Simulation summary

## Tm2CaTe4 (space group #10)
DFT (r2SCAN) results
modulus of rigidity: 24 GPa
Young's modulus: 60 GPa

## GaSiO3 (space group #162)
DFT (PBEsol) results
E_f: -2.35 eV atom⁻¹

## In4Nb2C5 (space group #166)
DFT (r2SCAN) results
modulus of rigidity: 49 GPa
Young's modulus: 130 GPa

## Na2GeTeO6 (space group P-31c)
DFT (r2SCAN) results
E_f: -1.71 eV atom⁻¹

## Y4Si3Se (space group I4/mmm), start: r²SCAN
G0W0 from r2SCAN results
hot-electron lifetime at 2 eV (G0W0): 7.9 fs
electron λ_inel (2 eV, G₀W₀): 5.9 nm
inelastic lifetime τ of 2 eV holes in the G0W0 approximation: 1.4 fs
hole λ_inel (2 eV, G₀W₀): 0.4 nm
electron λ_inel (5 eV, G₀W₀): 0.9 nm

## Ti3PbO7 (space group #11), temperature: 300
hybrid DFT (HSE06) results
κL along the highest-κL direction (BTE, HSE06, 300 K): 3.87 W/(m·K)
HSE06-BTE average κ_lat at 300 K with no isotope scattering: 2.60 W/(m·K)
four-phonon scattering fraction for heat-carrying phonons at 300 K (BTE, HSE06): 13.6 %
phonon mean-free-path at a normalised accumulated thermal conductivity of 0.5 at 300 K (Peierls–Boltzmann equation, HSE06): 4.3 nm
aa component of the lattice thermal conductivity tensor at 300 K (phonon Boltzmann equation, DFT-HSE06): 2.26 W/(m·K)
BTE-calculated LTC along the b axis at 300 K using HSE06: 3.87 W/(m·K)

## Sn2Pt2Mg (space group #59)
Meep, on r2SCAN+rVV10 results
wire-grid PER at 193 nm: 18.4 dB
pass-axis transmittance of the wire grid at 193 nm: 28 %

## SnZn2GeN4 (space group #31)
DFT (r2SCAN) results
r2SCAN-BTE κl ∥ a at 300 K: 47.48 W/(m·K)
BTE-calculated b-direction phonon thermal conductivity κph at 300 K in r2SCAN: 39.21 W/(m·K)
r2SCAN BTE lattice thermal conductivity along c at 300 K: 47.36 W/(m·K)
Λ50 at 300 K (phonon BTE, r2SCAN): 384.6 nm
direction-averaged phonon thermal conductivity of the isotopically pure crystal at 300 K from the Boltzmann transport equation with r2SCAN: 48.19 W/(m·K)
Γ_4ph/Γ_total of heat-carrying phonons at 300 K (r2SCAN, BTE): 3.4 %

## MgZnTi2O6 (space group R3)
hybrid DFT (HSE06) results
aa component of the lattice thermal conductivity tensor at 300 K (phonon Boltzmann equation, DFT-HSE06): 6.17 W/(m·K)
BTE-calculated LTC along the b axis at 300 K using HSE06: 6.17 W/(m·K)
lattice part of the thermal conductivity parallel to c at 300 K (Boltzmann transport theory, HSE06 hybrid DFT): 5.29 W/(m·K)
phonon mean-free-path at a normalised accumulated thermal conductivity of 0.5 at 300 K (Peierls–Boltzmann equation, HSE06): 40.2 nm
HSE06-BTE average κ_lat at 300 K with no isotope scattering: 5.92 W/(m·K)
four-phonon scattering fraction for heat-carrying phonons at 300 K (BTE, HSE06): 11.3 %

## Al10Fe2Y (space group #63)
DFT (r2SCAN) results
net magnetic moment μ: 0.00 μB per atom

## full-Heusler SnPd2Sc
Meep, on r2SCAN results
wire-grid PER at 365 nm: 28.7 dB
pass-axis transmittance of the wire grid at 365 nm: 65 %

## stannite copper cadmium germanium sulfide
DFT (r2SCAN) results
cell volume per atom: 19.8 Å^3/atom
experimental value: Cu2CdGeS4 (Pmn21): volume 19.85 Å³/atom (diffraction)